Computed values

CHGNet 0.3.0 (machine-learned potential) run on Ni4CaSrF12 (space group No. 12), ε_biax = +1% in the (001) plane finished: mean atomic volume = 13.9 Å³/atom
revTPSS run on CaCsSbCl6 (space group No. 149), ε_biax = +1% in the (0001) plane finished: mean atomic volume = 38.1 Å³/atom
DFT-PBEsol run on Nb5C4N (space group No. 166) finished: mean atomic volume = 10.9 Å³/atom
DFT (r2SCAN) run on Sc2AlGaN4 (space group Pm) finished: mean atomic volume = 12.5 Å³/atom
rev-vdW-DF2 run on PtHf4Se6Te4 (space group No. 156) finished: mean atomic volume = 26.3 Å³/atom
vdW-DF-C09 run on Ti5CrMn6 (space group Immm), at 7.5 GPa finished: mean atomic volume = 12.0 Å³/atom
DFT-PBEsol run on Fe2PdNi5 (space group Pbam), +1% biaxial strain in the (001) plane finished: mean atomic volume = 11.3 Å³/atom
DFT-PBEsol run on KClF6 (space group No. 166) finished: mean atomic volume = 15.3 Å³/atom
PET-OMat-S (machine-learned potential) run on trigonal BaSi2 finished: mean atomic volume = 25.7 Å³/atom [measured: volume 25.20 Å³/atom (diffraction)]
CHGNet 0.3.0 (machine-learned potential) run on HfBa2STe2Se (space group No. 71), ε_biax = +1.6% in the (010) plane finished: mean atomic volume = 34.0 Å³/atom
DFT-PBEsol run on Ga2SrO4 (space group No. 62) finished: mean atomic volume = 11.0 Å³/atom [measured: Ga2SrO4 (P21/c): volume 14.42 Å³/atom (diffraction)]
DFT-PBEsol run on AgAlSiTe4 (space group I-4), +2.4% uniaxial strain along [001] finished: mean atomic volume = 29.7 Å³/atom
DFT-PBEsol run on AgC2N3 (space group Pnma), +1.5% biaxial strain in the (001) plane finished: mean atomic volume = 15.3 Å³/atom [measured: unstrained AgC2N3 (Pnma): volume 14.53 Å³/atom (diffraction)]
DFT (r2SCAN) run on Hg2Cd5STe6 (space group No. 8), ε_biax = +1.2% in the (001) plane finished: mean atomic volume = 34.1 Å³/atom
DFT-PBEsol run on InCuPdHf (space group No. 216) finished: mean atomic volume = 16.5 Å³/atom
r2SCAN+rVV10 run on Se (space group No. 67), at 4.5 gigapascals (remark: doubtful: the cell's symmetry or starting geometry may have kept it from a lower structure) finished: mean atomic volume = 22.3 Å³/atom [measured: Se (P21/c) at ambient pressure: volume 28.47 Å³/atom (173 K, diffraction)]
r2SCAN+rVV10 run on A15 PtCr3 (remark: doubtful: a missing or small moment may come from starting with too little spin, or none) finished: mean atomic volume = 12.4 Å³/atom [measured: volume 13.03 Å³/atom (diffraction)]
optB88-vdW run on Cu3AuMg2 (space group No. 166) finished: mean atomic volume = 15.5 Å³/atom
r2SCAN+rVV10 run on PbHgTe2 (space group No. 115) finished: mean atomic volume = 40.9 Å³/atom
DFT (r2SCAN) run on ZnLi2GeSe4 (space group No. 121) finished: mean atomic volume = 23.0 Å³/atom [measured: ZnLi2GeSe4 (Pc): volume 23.15 Å³/atom (296 K, diffraction)]
SevenNet-0 (machine-learned potential) run on BaZnCu2P2 (space group P-3m1) finished: mean atomic volume = 18.2 Å³/atom
DFT-PBEsol run on Ru2MoTi3 (space group No. 123) finished: mean atomic volume = 14.5 Å³/atom
hybrid DFT (HSE06) run on Ba4SbTe2I (space group No. 139) finished: mean atomic volume = 44.5 Å³/atom
DFT-PBEsol run on InV2Hf (space group No. 123) (remark: not the ground state; doubtful) finished: mean atomic volume = 16.7 Å³/atom
SevenNet-0 (machine-learned potential) run on Ni4Ru2WNbSi10 (space group No. 5), at 1.5 gigapascals finished: mean atomic volume = 14.2 Å³/atom
r2SCAN+D3(BJ)-ATM run on LaCu3O4 (space group Pm-3n) finished: mean atomic volume = 11.7 Å³/atom
HSE06+D3 run on C7H4BrNS (space group P21), at 3 GPa finished: mean atomic volume = 10.9 Å³/atom
DFT-PBEsol run on Sn6Cu3Ag2Co (space group No. 156) finished: mean atomic volume = 19.2 Å³/atom
DFT-PBEsol run on Zn3SeTe2 (space group No. 9) finished: mean atomic volume = 26.0 Å³/atom
DFT-PBEsol run on SnGe (space group P63mc) finished: mean atomic volume = 28.5 Å³/atom
DFT (r2SCAN) run on CuPd (space group No. 166), at 6 gigapascals finished: mean atomic volume = 13.0 Å³/atom [measured: CuPd (Pm-3m) at ambient pressure: volume 13.34 Å³/atom (diffraction)]
hybrid DFT (HSE06) run on MgB4 (space group No. 62), ε_biax = +3.6% in the (001) plane finished: mean atomic volume = 9.2 Å³/atom [measured: unstrained MgB4 (Pnma): volume 9.04 Å³/atom (diffraction)]